First-principles data

titania(B) (C2/m, #12) was studied in DFT-r2SCAN, where its atomic volume equals 11.9 Å^3/atom. Experiment gives TiO2 (P42/mnm) a volume of 10.41 Å³/atom (diffraction).
A neutral missing C atom (site 3 of 6) in monoclinic NbTaTiC3 (Pm, #6) (24-atom host supercell, chemical potentials taken from the elemental phases) was studied in SevenNet-l3i5 (machine-learned potential), where its ΔEf equals 0.76 eV.